Calculations on V2O3 (space group Pnma) with MACE-MPA-0 (machine-learned potential) yield a volume of 10.0 Å³/atom. In the lab, V2O3 (R-3c) shows a volume of 9.88 Å³/atom (diffraction). With vdW-DF-cx, we obtain for BiSbO4 (space group Cmmm) a volume of 14.9 Å³/atom. As measured, BiSbO4 (C2/c) has a volume of 12.86 Å³/atom (293 K, diffraction). With MACE-MPA-0 (machine-learned potential), we obtain for CuAl2-type AgIn2 (+3.6% biaxial strain in the (100) plane) a volume of 23.9 Å³/atom. Measurements on unstrained AgIn2 (I4/mcm) find a volume of 22.17 Å³/atom (diffraction). Calculations on ordered Hg0.5Zn0.5S0.5Te0.5 (space group R3m) with PET-MAD-S 1.6 (machine-learned potential) yield a volume of 27.2 Å³/atom. With PET-OMAD-S (machine-learned potential), we obtain for ScGaN2 (space group C2/m) a volume of 10.4 Å³/atom. With DFT (PBEsol), we obtain for TiTaC2 (space group R-3m) (-0.8% uniaxial strain along [1-100]) a volume of 10.4 Å³/atom. Calculations on nickeline (NiAs) (space group P63/mmc) with PET-OMAD-S (machine-learned potential) yield a volume of 14.0 Å³/atom. Experimentally, it has a volume of 14.07 Å³/atom (diffraction). With vdW-DF-cx, we obtain for InB2N3 (space group Cm) a volume of 10.7 Å³/atom.